zinc-blende aluminium nitride | DFT-PBE (remark: doubtful: it includes the strain energy of another functional's geometry) | total energy per atom referenced to the wurtzite (B4) structure 21.44 meV per atom
cubic BaTiO3 (space group Pm-3m), +2% biaxial strain in the (111) plane | DFT-PBE | cell length a 4.070 Å | calculated density 5.745 g/cm3 | average nearest-neighbor distance ⟨dNN⟩ 2.198 Å | minimum first-shell distance around Ti 2.035 Å | distance from titanium to the furthest atom in its first coordination sphere 2.035 Å | strain along the (111) plane normal -0.975 %; vs measured: unstrained BaTiO3 (cubic, Pm-3m): density 6.02 g/cm³; unstrained BaTiO3 (perovskite, Pm-3m): a = 4.012 Å
B82 InNi2, at 2 GPa | DFT-r2SCAN | volume change -1.237 %
VZnLiF6 (space group P42nm) | PBE+U | cell length a 4.741 Å | unit-cell edge length c 9.373 Å
CoFeB2 (space group I-4m2) | AM05 (remark: doubtful: it includes the strain energy of another functional's geometry) | ΔEf -0.44 eV/atom
carborundum (space group R-3m) | DFT-PBEsol | volume per atom 10.9 Å³ per atom; vs measured: SiC (R3m): volume 10.36 Å³/atom (diffraction)
PtPdSi2 (space group P21/m) | DFT-PBE | minimum first-shell distance around Pd 2.443 Å | distance from palladium to the furthest atom in its first coordination sphere 2.916 Å
WPb2 (space group P6222) | DFT-PBEsol | density of electronic states g(E) within roughly 0.2 eV on either side of the Fermi level 0.690 states/eV per atom
OsIrLi2O6 (space group R-3), -3% biaxial strain parallel to (0001) | DFT-PBE | volume per atom 9.8 Å³ per atom
Cu4Pt (space group Immm) | WC | density of electronic states g(E) within roughly 0.2 eV on either side of the Fermi level 0.351 states/eV per atom
Pb2Ni3S2 (space group R-3m) | SevenNet-l3i5 (machine-learned potential) | ΔEf -0.34 eV/atom
WMoSe4 (space group P3m1) | r2SCAN+rVV10 | calculated density 8.102 g/cm3 | average nearest-neighbor distance ⟨dNN⟩ 2.545 Å | cell length a 3.299 Å | unit-cell edge length c 12.95 Å | average distance from the Mo site to its 6 nearest neighbors 2.545 Å
cubic zirconium(IV) oxide, at 3 GPa | DFT-PBEsol | directional harmonic mean hole mass ⟨1/mh*⟩⁻¹ 0.701 mₑ
ordered SrZr0.5Ti0.5O3 (space group Pmna) | DFT-PBE (remark: doubtful) | directional harmonic mean hole mass ⟨1/mh*⟩⁻¹ 8.101 mₑ
ReMoS2Se2 (space group P3m1) | rev-vdW-DF2 | volume per atom 18.8 Å³ per atom
Pb3CGe2 (space group P3m1) | WC | density of electronic states g(E) within roughly 0.2 eV on either side of the Fermi level 0.222 states/eV per atom
Ge3Hf3N8 (space group P-6) | DFT (LDA) | calculated smallest direct gap 1.394 eV
body-centered cubic nickel | DFT-r2SCAN | total magnetic moment per atom 0.63 μ_B/atom; vs measured: Ni (bcc, Im-3m): saturation moment per atom 0.52 μB (film under 3.5 nm thick on GaAs(001))
FeTeSe (space group Pmn21), +0.75% strain applied along the [010] axis | DFT-PBE | calculated smallest direct gap 0.615 eV
In2Ba3O6 (space group I4/mmm), -1.2% strain applied along the [001] axis | SCAN | calculated smallest direct gap 1.829 eV
L10 MnIr (space group P4/mmm), -1.2% biaxial strain parallel to (110) | DFT-PBE | density of electronic states g(E) within roughly 0.4 eV on either side of the Fermi level 1.014 states/eV per atom | maximum local spin moment 2.296 μB | elastic strain energy 5.437 meV per atom | average in-plane stress (tensile positive) -5.596 GPa
YMg2CAs (space group P4mm) | SCAN | density of electronic states g(E) within roughly 0.2 eV on either side of the Fermi level 0.066 states/eV per atom
Ag2LiCl6 (space group P321) | DFT-r2SCAN (remark: doubtful: it includes the strain energy of another functional's geometry) | ΔEf -0.71 eV/atom
PbGeSi14 (space group P-42m) | DFT (LDA) | volume per atom 20.8 Å³ per atom
SrBiSbO6 (space group P312), at 5 GPa | DFT-PBEsol | directional harmonic mean hole mass ⟨1/mh*⟩⁻¹ 3.312 mₑ
B4N3P (space group R-3m), +1.5% [1-100]/[11-20] shear strain | GFN1-xTB (tight binding) | electron effective mass 1.03 mₑ
Zn3Sb2P4 (space group P-43m) | DFT-r2SCAN | cell length a 5.969 Å | calculated density 4.401 g/cm3 | average nearest-neighbor distance ⟨dNN⟩ 2.561 Å
NbZrSi2 (space group Pmmm), at 2.5 GPa | DFT-PBE | lowest optical-branch frequency at the BZ center (negative for an imaginary mode) 36.70 cm^-1
Ni2GeO4 (space group Fd-3m), +1.5% biaxial strain in the (001) plane, other dimensions held | DFT-PBEsol | directional harmonic mean hole mass ⟨1/mh*⟩⁻¹ 1.634 mₑ | maximum local spin moment 1.543 μB | elastic strain energy 5.859 meV per atom | average in-plane stress (tensile positive) 6.435 GPa; vs measured: unstrained Ni2GeO4 (cubic, Fd-3m): ordered moment 2.2 μB (for Ni, 4.2 K)
cubic perovskite lead metastannate | LAK (remark: doubtful) | directional harmonic mean hole mass ⟨1/mh*⟩⁻¹ 1.450 mₑ
2H graphite (carbon), -0.5% biaxial strain parallel to (0001) | rev-vdW-DF2 | volume per atom 8.6 Å³ per atom; vs measured: unstrained C (P63/mmc): volume 8.82 Å³/atom (diffraction)
marcasite ruthenium diphosphide, +1.5% biaxial strain parallel to (100) | DFT-PBEsol | cell length a 5.053 Å | length of lattice vector b 5.957 Å | unit-cell edge length c 2.904 Å | calculated density 6.192 g/cm3 | average nearest-neighbor distance ⟨dNN⟩ 2.282 Å | minimum first-shell distance around Ru 2.358 Å; vs measured: RuP2 (Pnnm): a = 5.117, b = 5.891, c = 2.871 Å (diffraction, on the paper's own axes); unstrained RuP2 (loellingite, Pnnm): density 6.256 g/cm³ (298 K)